Calculations on the (110) surface of tetragonal Ge₂SiSn in I4̄2d (8.4 Å film, hydrogen-capped) with HSE06@PBE yield a calculated minimum direct band gap of 1.724 eV.
With rev-vdW-DF2, we obtain for PbGeO2 in Pc a calculated minimum direct band gap of 2.342 eV.
As measured, In2S3 (β, I41/amd) has a smallest direct gap of 2.03 eV (300 K, optical). With HSE06+D3(BJ), we obtain for epsilon-In₂S₃ a calculated minimum direct band gap of 1.815 eV.
As measured, bulk O5Ta2 (Amm2) has a band gap of 4.0 eV (powder, diffuse reflectance). Calculations on the (100) surface of orthorhombic O₅Ta₂ in Pmmn (9.6 Å film) with PBE yield a calculated minimum direct band gap of 2.498 eV.
When bulk ClNa (rock salt (B1), Fm-3m) is measured, the band gap is 8.44 eV. Calculations on the (110) surface of ClNa (18.1 Å film) with PBE yield a calculated minimum direct band gap of 4.336 eV.
Calculations on the (112̄0) surface of hexagonal AgAsSr in P6₃/mmc (8.9 Å film) with LDA yield a calculated minimum direct band gap of 0.214 eV.
In the lab, bulk GaLiO2 (Pna21) shows a band gap of 5.2 eV. With HSE06@PBE, we obtain for the (112̄0) surface of α-GaLiO₂ in R3̄m (4.4 Å film) a calculated minimum direct band gap of 3.706 eV.
With HSE06@PBE, we obtain for In2GaAlO6 in R-3 a calculated minimum direct band gap of 3.598 eV.
Calculations on the (112̄0) surface of rhombohedral PbSeSnTe in R3m (8.8 Å film) with HSE06@PBE yield a calculated minimum direct band gap of 1.200 eV.
Calculations on a free-standing 2D crystal of monoclinic Bi₃SbSe₃Te₃ in Pm (2 layers) with PBE0@PBE yield a calculated minimum direct band gap of 1.438 eV.
Experimentally, bulk O3SnZn (R-3) has a band gap of 3.7 eV (powder, optical absorption). Calculations on the (100) surface of monoclinic O₃SnZn in C2/m (6.3 Å film) with PBE+D3 yield a calculated minimum direct band gap of 0.510 eV.
Measurements on BN (hexagonal (layered), P63/mmc) find a smallest direct gap of 6.42 eV (film, 300 K, photocurrent excitation spectroscopy). With HSE06@PBE, we obtain for a free-standing 2D crystal of orthorhombic BN in Fmm2 (2 layers) a calculated minimum direct band gap of 5.753 eV.
In the lab, bulk TeZn (F-43m) shows a band gap of 2.26 eV (298 K). With HSE06@PBE, we obtain for the (110) surface of TeZn (17.5 Å film) a calculated minimum direct band gap of 2.348 eV.
Calculations on a (010) thin film of CdHg₂Te₃ (about 14 Å thick ({110} on the underlying cubic axes), with Se for the outermost Te) with PBE yield a calculated minimum direct band gap of 0.533 eV.
In experiments on bulk Ga2O3 (β, C2/m), the smallest direct gap is 4.9 eV (ARPES). With HSE06@PBE, we obtain for the (100) surface of β-Ga₂O₃ in C2/m (6.0 Å film) a calculated minimum direct band gap of 3.953 eV.
In experiments on Bi2Te1.5S1.5 (alloy, R-3m), the band gap is 0.2 eV (ARPES at 10-80 K). Calculations on monoclinic Bi₄S₃Te₃ in Cm with PBE+D3(BJ) yield a calculated minimum direct band gap of 0.447 eV.